Calculated properties

TaZrC2 (P4/mmm); PBEsol; lattice constant a: 3.219 Å; lattice constant c: 4.526 Å; density: 10.49 g/cm³; mean distance to the nearest neighbour: 2.263 Å
ε-tantalum mononitride (P-62m); PBEsol; lattice constant a: 5.181 Å; lattice constant c: 2.894 Å; density: 14.44 g/cm³; mean distance to the nearest neighbour: 2.076 Å; shortest distance from N to its first shell of neighbours: 2.037 Å; longest distance from N to its first shell of neighbours: 2.153 Å; vs measured: a = 5.191, c = 2.906 Å (ε, hexagonal), density = 14.1 g/cm³ (hexagonal, directly measured, not X-ray density)
rock-salt ScS (Fm-3m), at 4 GPa; PBEsol; lattice constant a: 5.089 Å; density: 3.881 g/cm³; mean distance to the nearest neighbour: 2.544 Å; shortest distance from S to its first shell of neighbours: 2.544 Å; longest distance from S to its first shell of neighbours: 2.544 Å; change in volume: -3.308 %; vs measured: ScS (Fm-3m) at ambient pressure: density = 3.59 g/cm³ (pycnometry); ScS (NaCl type, Fm-3m) at ambient pressure: a = 5.165 Å
zinc-blende cadmium(II) telluride, pressurized to 4 GPa; PBEsol; lattice constant a: 6.323 Å; density: 6.306 g/cm³; mean distance to the nearest neighbour: 2.738 Å; shortest distance from Te to its first shell of neighbours: 2.738 Å; longest distance from Te to its first shell of neighbours: 2.738 Å; change in volume: -7.642 %; vs measured: CdTe (cubic, F-43m) at ambient pressure: density = 5.86 g/cm³; CdTe (sphalerite, F-43m) at ambient pressure: a = 6.477 Å (298 K)
2H-aluminium nitride, uniaxial [11-20] strain of +1.5%; PBEsol; lattice constant a: 3.116 Å; lattice constant c: 4.973 Å; density: 3.225 g/cm³; mean distance to the nearest neighbour: 1.895 Å; shortest distance from N to its first shell of neighbours: 1.895 Å; longest distance from N to its first shell of neighbours: 1.906 Å; vs measured: unstrained AlN (point group 6mm, P63mc): density = 3.26 g/cm³; unstrained AlN (wurtzite, P63mc): a = 3.112, c = 4.981 Å
α-elemental gallium, uniaxial [100] strain of -1%; PBEsol (remark: doubtful: the k-mesh, or the interpolation on it, may be too coarse); lattice constant a: 4.482 Å; lattice constant b: 7.585 Å; lattice constant c: 4.481 Å; vs measured: Ga (A11, Cmce): a = 4.52 Å (293 K, on the paper's own axes)
B2PSb (R3m); PBEsol; lattice constant a: 3.452 Å; lattice constant c: 17.00 Å; density: 4.952 g/cm³; mean distance to the nearest neighbour: 2.026 Å; shortest distance from B to its first shell of neighbours: 1.926 Å; longest distance from B to its first shell of neighbours: 2.277 Å
rock-salt strontium monotelluride (Fm-3m); PBEsol; lattice constant a: 6.614 Å; density: 4.941 g/cm³; mean distance to the nearest neighbour: 3.307 Å; mean distance from Sr to its 6 nearest neighbours: 3.307 Å; vs measured: a = 6.66 Å (cF8), density = 4.83 g/cm³ (rock-salt)
sodium hexafluoroantimonate(V) (Fm-3m), uniaxial [111] strain of -1.5%; r²SCAN (remark: doubtful); lattice constant a: 8.271 Å; shortest distance from Na to its first shell of neighbours: 2.244 Å; longest distance from Na to its first shell of neighbours: 2.244 Å; mean transverse strain: 0.677 %; vs measured: unstrained NaSbF6 (Fm-3m): a = 8.184 Å (powder X-ray diffraction)
tetragonal barium dioxide, pressurized to 5 GPa; PBEsol; lattice constant a: 3.707 Å; density: 6.180 g/cm³; mean distance to the nearest neighbour: 1.839 Å; shortest distance from O to its first shell of neighbours: 1.471 Å; longest distance from O to its first shell of neighbours: 1.471 Å; change in volume: -5.344 %; vs measured: BaO2 (CaC2 type, I4/mmm) at ambient pressure: a = 5.384 Å (larger face-centred tetragonal cell); BaO2 (tetragonal, I4/mmm) at ambient pressure: density = 5.43 g/cm³
ZnCa2N2 (I4/mmm), +0.8% biaxial strain parallel to (001); PBEsol; lattice constant a: 3.578 Å; lattice constant c: 12.43 Å; density: 3.623 g/cm³; mean distance to the nearest neighbour: 2.039 Å; shortest distance from Zn to its first shell of neighbours: 1.823 Å; longest distance from Zn to its first shell of neighbours: 1.823 Å; vs measured: unstrained ZnCa2N2 (I4/mmm): a = 3.583, c = 12.658 Å (powder X-ray diffraction)
rock-salt indium(III) nitride (Fm-3m); PBEsol; lattice constant a: 4.650 Å; density: 8.511 g/cm³; mean distance to the nearest neighbour: 2.325 Å; mean distance from In to its 6 nearest neighbours: 2.325 Å; vs measured: InN (wurtzite, P63mc): density = 6810 kg/m³ (300 K)
Al3NiIrRu (P4mm); PBEsol; lattice constant a: 2.976 Å; lattice constant c: 8.660 Å; density: 9.372 g/cm³; mean distance to the nearest neighbour: 2.530 Å
Cu2AgNi (I4/mmm); PBEsol; lattice constant a: 3.725 Å; lattice constant c: 7.142 Å; density: 9.840 g/cm³; mean distance to the nearest neighbour: 2.580 Å
B19 IrMo; PBEsol; lattice constant a: 4.409 Å; lattice constant b: 2.745 Å; lattice constant c: 4.797 Å; density: 16.48 g/cm³; mean distance to the nearest neighbour: 2.701 Å; vs measured: a = 4.429, b = 2.752, c = 4.804 Å (polycrystal, X-ray powder diffraction, on the paper's own axes)
face-centered cubic palladium, pressurized to 8 GPa; PBEsol; lattice constant a: 3.829 Å; density: 12.59 g/cm³; mean distance to the nearest neighbour: 2.707 Å; shortest distance from Pd to its first shell of neighbours: 2.707 Å; longest distance from Pd to its first shell of neighbours: 2.707 Å; change in volume: -3.497 %; vs measured: Pd (Fm-3m) at ambient pressure: density = 12 g/cm³ (near STP); Pd (cubic, Fm-3m) at ambient pressure: a = 3.89 Å
barium trisulfide (P-421m), -2% biaxial strain parallel to (110); PBEsol; lattice constant a: 6.769 Å; lattice constant c: 4.027 Å; density: 4.205 g/cm³; mean distance to the nearest neighbour: 2.347 Å; shortest distance from Ba to its first shell of neighbours: 3.148 Å; longest distance from Ba to its first shell of neighbours: 3.487 Å; vs measured: unstrained BaS3 (P-421m): a = 6.871, c = 4.168 Å (single crystal, X-ray diffraction), density = 3.94 g/cm³
hexagonal cadmium(II) sulfide, pressurized to 6 GPa; PBEsol; lattice constant a: 4.017 Å; lattice constant c: 6.551 Å; density: 5.241 g/cm³; mean distance to the nearest neighbour: 2.458 Å; shortest distance from S to its first shell of neighbours: 2.458 Å; longest distance from S to its first shell of neighbours: 2.461 Å; vs measured: CdS (P63mc) at ambient pressure: density = 4.82 g/cm³ (300 K); CdS (hexagonal, P63mc) at ambient pressure: a = 4.137 Å
GaScN2 (R-3m), pressurized to 8 GPa; PBEsol; lattice constant a: 3.075 Å; lattice constant c: 14.60 Å; density: 5.948 g/cm³; mean distance to the nearest neighbour: 2.139 Å; shortest distance from Sc to its first shell of neighbours: 2.180 Å; longest distance from Sc to its first shell of neighbours: 2.180 Å
Mo2Zr Laves phase, pressurized to 2.5 GPa; PBEsol; lattice constant a: 7.500 Å; density: 8.914 g/cm³; mean distance to the nearest neighbour: 2.804 Å; shortest distance from Mo to its first shell of neighbours: 2.652 Å; longest distance from Mo to its first shell of neighbours: 2.652 Å; change in volume: -1.184 %; vs measured: Mo2Zr (C15 Laves, Fd-3m) at ambient pressure: density = 8605 kg/m³ (polycrystal, X-ray density); Mo2Zr (MgCu2 type, Fd-3m) at ambient pressure: a = 7.581 Å
zinc-blende InSb (F-43m); PBEsol; lattice constant a: 6.522 Å; density: 5.665 g/cm³; mean distance to the nearest neighbour: 2.824 Å; mean distance from Sb to its 4 nearest neighbours: 2.824 Å; vs measured: a = 6.48 Å (cubic), density = 5.78 g/cm³ (cubic)
ZnMgO2 (P-6m2), uniaxial [1-100] strain of +1%; PBEsol; lattice constant a: 3.492 Å; lattice constant c: 4.273 Å; density: 4.513 g/cm³; mean distance to the nearest neighbour: 2.008 Å; shortest distance from Zn to its first shell of neighbours: 2.008 Å; longest distance from Zn to its first shell of neighbours: 2.137 Å
cubic BAs (F-43m); PBEsol; lattice constant a: 4.781 Å; density: 5.212 g/cm³; mean distance to the nearest neighbour: 2.070 Å; shortest distance from As to its first shell of neighbours: 2.070 Å; longest distance from As to its first shell of neighbours: 2.070 Å; vs measured: a = 4.783 Å (zincblende, single crystal), density = 5.22 g/cm³
ZB indium(III) phosphide; PBEsol; lattice constant a: 5.879 Å; density: 4.765 g/cm³; mean distance to the nearest neighbour: 2.546 Å; mean distance from In to its 4 nearest neighbours: 2.546 Å; vs measured: a = 5.869 Å (sphalerite, 298 K), density = 4.81 g/cm³
carobbiite (potassium fluoride); PBEsol; lattice constant a: 5.292 Å; density: 2.604 g/cm³; mean distance to the nearest neighbour: 2.646 Å; mean distance from F to its 6 nearest neighbours: 2.646 Å; vs measured: a = 5.36 Å (rock salt, X-ray diffraction), density = 2.48 g/cm³ (cubic, 298 K)
rock-salt NaCl (Fm-3m); PBEsol; lattice constant a: 5.611 Å; density: 2.198 g/cm³; mean distance to the nearest neighbour: 2.805 Å; vs measured: a = 5.64 Å (298 K), density = 2150 kg/m³, or 2.15 g/cm³ (halite, mineral cement in sandstone)
HgMgS2 (P-4m2), uniaxial [001] strain of -2%; PBEsol; lattice constant a: 4.145 Å; lattice constant c: 5.538 Å; density: 5.043 g/cm³; mean distance to the nearest neighbour: 2.469 Å; shortest distance from S to its first shell of neighbours: 2.445 Å; longest distance from S to its first shell of neighbours: 2.542 Å
AgCd (Pm-3m); PBEsol; lattice constant a: 3.307 Å; density: 10.12 g/cm³; mean distance to the nearest neighbour: 2.864 Å; vs measured: a = 3.332 Å (β' (B2), stable below 210 °C)
TiTaAl2 (P4/mmm); PBEsol; lattice constant a: 2.804 Å; lattice constant c: 8.171 Å; density: 7.309 g/cm³; mean distance to the nearest neighbour: 2.804 Å
double perovskite InNaCs2F6; PBEsol; lattice constant a: 8.871 Å; density: 4.926 g/cm³; mean distance to the nearest neighbour: 2.326 Å; vs measured: a = 8.905 Å (diffraction), density = 4.87 g/cm³ (K2NaCrF6 type, X-ray density)
Cu3Ni (Pmmm); PBEsol; lattice constant a: 2.509 Å; lattice constant b: 3.502 Å; lattice constant c: 5.019 Å; density: 9.390 g/cm³; mean distance to the nearest neighbour: 2.484 Å
Cu2SrAs2 (I4/mmm); r²SCAN; lattice constant a: 4.188 Å; lattice constant c: 10.84 Å; density: 6.369 g/cm³; mean distance to the nearest neighbour: 2.628 Å; vs measured: a = 4.272, c = 10.2 Å (ThCr2Si2-type tetragonal, 300 K, powder XRD)